Computed values

Calculations on zinc blende CdTe [F4̄3m] (P = 4 GPa) with PBE yield a V/N of 32.8 A^3/atom. As measured, CdTe (F-43m) at ambient pressure has a volume of 34.01 Å³/atom (diffraction).

Calculations on Sr₂HfZrO₆ [Amm2] with SevenNet-l3i5 (machine-learned potential) yield a V/N of 14.5 A^3/atom.

Calculations on tetragonal IrV with PET-OMat-S (machine-learned potential) yield a V/N of 13.9 A^3/atom. Measurements on it find a volume of 14.00 Å³/atom (diffraction).

With PBEsol, we obtain for KLaTe₂ [R3̄m] a V/N of 37.7 A^3/atom. Experimentally, it has a volume of 38.36 Å³/atom (diffraction).

With r2SCAN+D3(BJ), we obtain for SiPCl [P1] a V/N of 26.2 A^3/atom.

With PBEsol, we obtain for simple cubic Sb a V/N of 29.0 A^3/atom. As measured, it has a volume of 31.55 Å³/atom (diffraction).

Calculations on ordered Sc₀.₅Al₀.₅N [R3̄m] (+1% biaxial strain parallel to (0001)) with LDA yield a V/N of 9.7 A^3/atom.

Calculations on InAl₂As₂Bi [P3m1] with PET-OMAD-S (machine-learned potential) yield a V/N of 27.0 A^3/atom.